Compound; Symmetry; Case; Theory; Remark; Result; measured
Mn5CuGe2; Amm2; -1% uniaxial strain along [010]; r2SCAN; -; "a 4.435 angstrom; b 5.306 angstrom; unit-cell edge length c 9.439 angstrom; crystallographic density D_x 7.229 g/cm3; ⟨d_NN⟩ 2.645 angstrom; minimum first-shell coordination distance d_min of Ge 2.653 angstrom"; -
orthorhombic Hf6Co4Cu5Au; Amm2, orthorhombic; -1.6% [001] uniaxial strain; r2SCAN; -; "a 6.395 angstrom; b 11.70 angstrom; unit-cell edge length c 6.585 angstrom; crystallographic density D_x 12.28 g/cm3; ⟨d_NN⟩ 2.553 angstrom; minimum first-shell coordination distance d_min of Hf 2.542 angstrom"; -
tetragonal Zn4O3S; I-42m, tetragonal; -; PBEsol; -; "a 4.779 angstrom; unit-cell edge length c 9.382 angstrom; crystallographic density D_x 5.294 g/cm3; ⟨d_NN⟩ 2.023 angstrom"; -
Ru2CoAl3; Cmmm; -; r2SCAN; -; "a 4.138 angstrom; b 12.41 angstrom; unit-cell edge length c 2.964 angstrom; crystallographic density D_x 7.461 g/cm3; ⟨d_NN⟩ 2.517 angstrom"; -
rhombohedral Hg3Zn4Te7; R3m, rhombohedral; -; r2SCAN; -; "a 4.457 angstrom; unit-cell edge length c 76.82 angstrom; crystallographic density D_x 6.620 g/cm3; ⟨d_NN⟩ 2.698 angstrom; minimum first-shell coordination distance d_min of Te 2.637 angstrom; largest Te–ligand distance in the first coordination shell 2.819 angstrom"; -
Hf2CoNi3Si4; Cm; -; r2SCAN; -; "a 10.31 angstrom; b 3.711 angstrom; unit-cell edge length c 7.424 angstrom; crystallographic density D_x 8.829 g/cm3; ⟨d_NN⟩ 2.358 angstrom; lattice angle β of the conventional cell 111.2 °"; -
U2Rh2Sn; P4/mbm; +1.5% biaxial strain in the (001) plane; PBEsol; -; "a 7.644 angstrom; unit-cell edge length c 3.413 angstrom; crystallographic density D_x 13.33 g/cm3; ⟨d_NN⟩ 2.780 angstrom; minimum first-shell coordination distance d_min of U 2.732 angstrom; largest U–ligand distance in the first coordination shell 2.886 angstrom"; unstrained U2Rh2Sn (P4/mbm): a = 7.534 Å (X-ray diffraction)
MgHg2Zn3Te6; P3m1; -; HSE06; -; "a 4.472 angstrom; unit-cell edge length c 22.09 angstrom; crystallographic density D_x 6.023 g/cm3; ⟨d_NN⟩ 2.714 angstrom"; -
monoclinic SbS2; C2/m, monoclinic; -; HSE06+D3; -; "a 13.67 angstrom; b 3.921 angstrom; unit-cell edge length c 5.477 angstrom; crystallographic density D_x 4.442 g/cm3; ⟨d_NN⟩ 2.304 angstrom; lattice angle β of the conventional cell 108.8 °"; -
orthorhombic CuSiO3; Pmma, orthorhombic; (001) biaxial strain, ε = -1.6%; r²SCAN+D3(BJ); not the ground state; "a 8.473 angstrom; b 2.787 angstrom; unit-cell edge length c 4.696 angstrom; crystallographic density D_x 4.183 g/cm3; ⟨d_NN⟩ 1.682 angstrom; minimum first-shell coordination distance d_min of Si 1.616 angstrom"; CuSiO3 (orthorhombic, CuGeO3 type, Pmma): a = 8.774, b = 2.833, c = 4.636 Å (powder, standard setting, X-ray diffraction, on the paper's own axes)
hexagonal Zr2PbC; P6_3/mmc, hexagonal; -; r2SCAN; -; "a 3.408 angstrom; unit-cell edge length c 14.85 angstrom; crystallographic density D_x 8.929 g/cm3; ⟨d_NN⟩ 2.530 angstrom"; a = 3.38, c = 14.66 Å (MAX phase), density = 9.2 g/cm³ (M2AX (211 MAX phase), theoretical density from lattice parameters)
monoclinic Sc6Zn6SnPb2; C2/m, monoclinic; -; r2SCAN; -; "a 7.975 angstrom; b 13.64 angstrom; unit-cell edge length c 5.449 angstrom; crystallographic density D_x 6.729 g/cm3; ⟨d_NN⟩ 2.685 angstrom; lattice angle β of the conventional cell 95.57 °"; -
monoclinic ordered GaI0.5Br0.5; C2/m, monoclinic; (001) biaxial strain, ε = -0.8%; HSE06+D3; -; "a 8.853 angstrom; b 4.584 angstrom; unit-cell edge length c 14.42 angstrom; crystallographic density D_x 4.054 g/cm3; ⟨d_NN⟩ 2.552 angstrom; minimum first-shell coordination distance d_min of Br 2.557 angstrom"; -
trigonal MgZnMo2N4; P-3m1, trigonal; -1.2% [0001] uniaxial strain; r2SCAN; -; "a 2.907 angstrom; unit-cell edge length c 10.70 angstrom; crystallographic density D_x 7.157 g/cm3; ⟨d_NN⟩ 2.132 angstrom; minimum first-shell coordination distance d_min of Mo 2.114 angstrom; largest Mo–ligand distance in the first coordination shell 2.124 angstrom"; -
TaMnNiRh; I-4m2; +0.75% uniaxial strain along [001]; PBEsol; -; "a 3.723 angstrom; unit-cell edge length c 7.607 angstrom; crystallographic density D_x 12.52 g/cm3; ⟨d_NN⟩ 2.633 angstrom; minimum first-shell coordination distance d_min of Rh 2.633 angstrom; largest Rh–ligand distance in the first coordination shell 2.661 angstrom"; -
tetragonal Ca2Ir4ZnSi3; P-4m2, tetragonal; -; r2SCAN; -; "a 4.120 angstrom; unit-cell edge length c 9.942 angstrom; crystallographic density D_x 9.825 g/cm3; ⟨d_NN⟩ 2.548 angstrom"; -